InVO4 (I41/a) | r2SCAN meta-GGA | V/N 11 Å^3/atom; vs measured: InVO4 (Cmcm): volume = 13.53 Å³/atom (diffraction)
Hf6NO (No. 148), at p = 6 GPa | r2SCAN meta-GGA | ΔV/V0 -3.465 %
SrCuSF (P4/nmm), -3.6% uniaxial strain along [001] | MS2 | me* 0.36 mₑ
RuRhNiAg (Cmm2) | PET-OMat-S (machine-learned potential) | V/N 14 Å^3/atom
CsMnOSe (No. 129), same cell size and shape as TlMnOSe | BEEF-vdW | average DOS within approximately ±0.2 eV of the Fermi level 0.732 states/eV per atom | degree of spin polarisation around EF 96.02 % | largest atomic spin magnetic moment 3.843 μ_B
SrFeAl2 (No. 63) | DFT (PBEsol) (remark: not the ground state) | longitudinal sound velocity vl (polycrystalline) 4.808 km/s | vt (polycrystal) 2.775 km/s | θD^el 335.3 K
Sr4Zr3SnO12 (No. 123), at p = 2 GPa | HSEsol | calculated bandgap energy 4.7 eV
Ag7In (No. 69) | r²SCAN+SOC | formation energy 0.0 eV atom⁻¹
Cu2SnTe3 (No. 9), -3% [001] uniaxial strain | DFT-LDA | calculated bandgap energy 0.0 eV
Ga2AlN2Sb (No. 156) | HSE06 hybrid DFT (remark: doubtful: it includes the strain energy of another functional's geometry) | formation energy -0.4 eV atom⁻¹
CsGeSbI6 (No. 149) | HSE06 hybrid DFT | calculated minimum vertical band gap 3.153 eV | G_VRH 3.57 GPa | polycrystalline Young's modulus (Hill) 9.46 GPa | elastic stiffness coefficient c11 17.56 GPa | elastic stiffness coefficient c12 8.68 GPa | elastic stiffness coefficient c13 6.45 GPa
ScSb3Se4TeS (Pm), at 1.5 GPa | rev-vdW-DF2 | V/N 26 Å^3/atom
C10H16O5 (No. 1), at p = 1 GPa | PET-OMAD-S+D3(BJ) (machine-learned potential) | lowest zone-center optical phonon frequency (negative if imaginary) 74.38 cm^-1
C14H30Cl2N4O8 (No. 1), at p = 4 GPa | DFT-LDA | calculated minimum vertical band gap 4.391 eV
Cs3RbS2 (P-4m2) | r2SCAN meta-GGA | me* 0.36 mₑ
ScNi2TaO6 (No. 146) | HSE06 hybrid DFT | compression modulus 192 GPa